Calculated properties

Within MACE-MPA-0 (machine-learned potential), PuB12 (Fm-3m) (+1% uniaxial strain parallel to [001]) is found to have a V/N of 8.1 Å3/atom.
SnO2 (I4/m) was studied in rigid-ion Morse (force field), where its V/N equals 15.1 Å3/atom. Experimentally, SnO2 (P42/mnm) has a volume of 11.97 Å³/atom (diffraction).
V3CrP4 (Pm) was studied in PET-OMat-S (machine-learned potential), where its V/N equals 13.1 Å3/atom.
Within PBEsol, VCuF6 (R-3) is found to have a V/N of 12.1 Å3/atom.